Computed values

| compound | symmetry | system | theory | result | observed |
|---|---|---|---|---|---|
| Eu2CuAlSn2 | P3m1, #156 | - | r²SCAN+rVV10 | formation energy from the elements -0.56 eV per atom | - |
| Mn3Fe2Cl12 | R-3 | - | r²SCAN+rVV10 | volumetric mass density 3.26 g/cm3; atomisation energy per atom 3.51 eV per atom | - |
| Sc3FeC4 | Immm, #71 | - | PBE | shear elastic modulus 122 GPa; Young's modulus 298 GPa | - |
| P4S3Br2 | C2, #5 | - | r²SCAN+D4 | formation energy from the elements -0.23 eV per atom | - |
| cobaltous sulfide | Fm-3m, #225 | - | r2SCAN | magnetic moment 0.00 μB/atom | - |
| Cs4Ra2SnAs4 | Cc, #9 | - | r²SCAN+rVV10 | mean atomic volume 40.1 Å³ per atom | - |
| Ba2La3As4 | R-3m, #166 | compare: mixture | RPBE | RPBE equilibrium volume 37.61 Å³ per atom; RPBE formation energy -1.301 eV per atom | - |
| LaMnPO | P4/nmm, #129 | - | HSE06 | computed E_g 1.86 eV | band gap 1.0 eV (295 K, infrared transmission) |
| KHgAs | P6_3/mmc, #194 | - | PBE | mean atomic volume 31.5 Å³ per atom | volume 29.24 Å³/atom (diffraction) |
| thallium monofluoride | Cmcm, #63 | - | PBE | volumetric mass density 7.09 g/cm3; signed distance to the hull of all other phases (positive above) 9 meV atom⁻¹; atomisation energy per atom 3.31 eV per atom | TlF (Pbcm): density 8.2 g/cm³, cohesive energy 582 kJ/mol (heats of formation) |
| Hf5Ir11Pd2Pt2 | P4/mmm | - | r2SCAN | magnetic moment 0.00 μB/atom | - |
| BiSb3O8 | C2, #5 | gap: HSE06, wavelength: 589, thickness: 500 | an independent-particle absorption spectrum (r²SCAN+rVV10, shifted to HSE06's gap) | Abbe number V_d 25.5 | - |
| molybdenum mononitride | P-6m2, #187 | - | r2SCAN | formation energy from the elements -0.48 eV per atom | MoN (phase not stated): formation enthalpy -17 kcal/mol, or -0.369 eV/atom |
| CoMnN2 | R3m, #160 | - | r2SCAN | volumetric mass density 5.75 g/cm3; signed distance to the hull of all other phases (positive above) 103 meV atom⁻¹; atomisation energy per atom 4.58 eV per atom; DOS at the Fermi level 0.31 per eV per atom | - |
| GePN3 | P2_1, #4 | - | HSE06 | computed E_g 5.48 eV | - |
| CdRhO3 | R-3, #148 | - | r2SCAN | formation energy from the elements -1.00 eV per atom | - |
| argentic fluoride | P4_12_12, #92 | - | r2SCAN | magnetic moment 0.00 μB/atom | - |
| SrIr2B2 | Fddd, #70 | - | PBE | formation energy from the elements -0.62 eV per atom | - |
| BaFe2Ge2 | I4/mmm | - | r²SCAN+rVV10 | volumetric mass density 6.22 g/cm3; signed distance to the hull of all other phases (positive above) 156 meV atom⁻¹; atomisation energy per atom 4.28 eV per atom; DOS at the Fermi level 0.69 per eV per atom | - |
| Be11C4N2 | Pm | - | r²SCAN+rVV10 | magnetic moment 0.00 μB/atom | - |
| TiMnCo2H | Immm | transition: Curie | r²SCAN linear response | linear-response Curie–Weiss temperature Θ_CW 1147 K; magnon bandwidth from linear-response theory 776 meV; linear-response spin-wave stiffness constant 509 meV Å² | - |
| Cs2HgCl4 | Ama2 | - | r²SCAN+rVV10 | volumetric mass density 4.02 g/cm3; signed distance to the hull of all other phases (positive above) 40 meV atom⁻¹; atomisation energy per atom 2.78 eV per atom | - |
| TiSi2O6 | Fdd2, #43 | - | r2SCAN | magnetic moment 0.00 μB/atom | - |
| Tl2TiO3 | Cmcm, #63 | - | PBE | formation energy from the elements -1.91 eV per atom | - |